DFT results

According to MACE-MPA-0 (machine-learned potential), Ba4PtP in P2/m ((010) in-plane biaxial strain of +0.5%) (remark: without LO-TO splitting) has a highest-frequency Γ mode without LO–TO splitting of 186 1/cm.
At the PBEsol level, TiRhPt in Imm2 (remark: without LO-TO splitting) shows a highest-frequency Γ mode without LO–TO splitting of 211 1/cm.
At the PBEsol level, magnesium metavanadate in C2/m ((010) in-plane biaxial strain of -1.6%) (remark: without LO-TO splitting) shows a highest-frequency Γ mode without LO–TO splitting of 1005 1/cm. In experiments on unstrained MgV2O6 (monoclinic brannerite-type, C2/m), the highest zone-centre phonon is 922 cm⁻¹ (powder, 300 K, Raman).
According to PBEsol, ordered Ta0.5Nb0.5W in F-43m (remark: without LO-TO splitting) has a highest-frequency Γ mode without LO–TO splitting of 237 1/cm.
At the LDA level, zinc telluride in P6_422 (remark: without LO-TO splitting) shows a highest-frequency Γ mode without LO–TO splitting of 209 1/cm. Experiment gives ZnTe (zinc blende, F-43m) a highest zone-centre phonon of 177 cm⁻¹ (single crystal, 300 K, off-resonance Raman).
According to r2SCAN+D4, NaAlS2 in R-3m (remark: without LO-TO splitting) has a highest-frequency Γ mode without LO–TO splitting of 445 1/cm.
According to GFN1-xTB (tight binding), In4GaP4As in Imm2 (remark: without LO-TO splitting) has a highest-frequency Γ mode without LO–TO splitting of 356 1/cm.
At the r2SCAN level, Na2SnBr4 in Cmmm (remark: without LO-TO splitting) shows a highest-frequency Γ mode without LO–TO splitting of 182 1/cm.